| Crystal | Space group | System | Method | Theoretical direct band gap [eV] | observed |
|---|---|---|---|---|---|
| h-BN | P63/mmc | +1% biaxial strain in the (0001) plane, other dimensions held | LDA (VWN) | 3.328 | BN (hexagonal (layered), P63/mmc): smallest direct gap = 6.42 eV (film, 300 K, photocurrent excitation spectroscopy) |
| CdSO4 (cadmium sulfate) | Cmcm, orthorhombic | - | DFT-LDA | 3.103 | - |
| MgCdZn2O4 | P3m1 | -2.25% biaxial strain in the (0001) plane, other dimensions held | HSE06@PBE | 1.921 | - |
| Al4S3Se3 | P2/m | - | r2SCAN+rVV10 | 0.924 | - |